First-principles data

Compound & Symmetry & Case & Method & Result & lab value \\
\hline
TlIn$_{3}$Te$_{4}$ & I422, No. 97 & - & r2SCAN meta-GGA & ρ 6.52 g/cc; energy above the lowest-energy combination of other phases 47 meV per atom; atomisation energy per atom 2.73 eV per atom & - \\
TmZr$_{2}$Pt$_{2}$AgSn$_{3}$ & P3m1, No. 156 & - & r²SCAN+rVV10 & ρ 10.04 g/cc; energy above the lowest-energy combination of other phases 39 meV per atom & - \\
orthorhombic SrSnO$_{3}$ & Pnma, No. 62 & - & GLLB-SC & calculated E$_{g}$,dir − E$_{g}$ (GLLB-SC) 0.04 eV & - \\
CsGaS$_{2}$-mC16 & - & (110) surface plane & r²SCAN+rVV10 & E$_{surf}$ 0.21 J m⁻² & - \\
AgAlTe$_{2}$ & P$\bar{4}$m2, No. 115 & - & r²SCAN+rVV10 & mean atomic volume 30.2 Å^3/atom & AgAlTe2 (I-42d): volume = 29.31 Å³/atom (diffraction) \\
GaGeCN & R3m, No. 160 & - & r2SCAN meta-GGA & calculated band gap E$_{g}$ 2.34 eV & - \\
Lu$_{3}$SnSe$_{2}$ & Immm, No. 71 & - & r2SCAN meta-GGA & ρ 9.03 g/cc; energy above the lowest-energy combination of other phases 42 meV per atom; atomisation energy per atom 5.01 eV per atom; density of states at the Fermi energy 0.28 per eV per atom & - \\
Ca2Pb2ZrTi3O12 & P1 & - & r²SCANh & magnetization M 0.00 μB/atom & - \\
Li$_{2}$Ti$_{3}$Pd$_{2}$AuInAl$_{2}$ & P3m1, No. 156 & - & B3LYP & magnetization M 0.00 μB/atom & - \\
Sr$_{2}$SiO$_{4}$ & Pnma, No. 62 & - & r²SCAN, at 300 K with vibrations & V(300 K) from r2SCAN with phonon contributions 16.20 Å^3/atom & - \\
AgAlSi$_{2}$As$_{4}$ & I$\bar{4}$, No. 82 & temperature: 600, bands: hse06, doping: 19 & r²SCAN's bands fitted to HSE06's (with spin-orbit coupling) & E$_{g}$ used (HSE06+SOC, < 0 for band overlap) 1.36 eV & - \\
VB2O5 & Amm2 & - & r²SCAN+U & calculated smallest direct gap 3.12 eV & - \\